Lu2Y2GaN5 (R-3m) / PBE0 / calculated band gap: 2.0 eV
SrAu₂Si₂ (I4/mmm, No. 139) / HSE12s / calculated band gap: 0.0 eV
In2Ga5P3As4 (R3m), on the lattice of In2Al5P3As4 / r2SCAN meta-GGA / calculated band gap: 0.6 eV
SnCd₃SSe₃ (R3m, No. 160) / HSE06 hybrid DFT / calculated band gap: 0.0 eV
SrZrRhAl (F4̄3m, No. 216) / HSE06 hybrid DFT / calculated band gap: 1.0 eV
Zr₈LiPdAg₂ (I4/mmm, No. 139) / DFT-LDA / calculated band gap: 0.0 eV
MgHgZn₃Te₅ (R3m, No. 160) / optB88-vdW / calculated band gap: 0.3 eV
Pt3Zn (Fmmm) / HSE06 hybrid DFT / calculated band gap: 0.0 eV
CuAu-type InGaP₂, +0.5% uniaxial strain along [001] / HSE06 hybrid DFT / calculated band gap: 1.8 eV; vs lab value: unstrained InGaP2 (alloy, F-43m): band gap = 1.9 eV (295 K)
In₂SSe₂ (Cm, No. 8) / TM / calculated band gap: 0.4 eV
Rb2CsTcO4 (I-4) / revPBE0 / calculated band gap: 2.9 eV
Rb₅NaC₂O₆F₂ (Pm, No. 6) / HISS+SOC / calculated band gap: 5.7 eV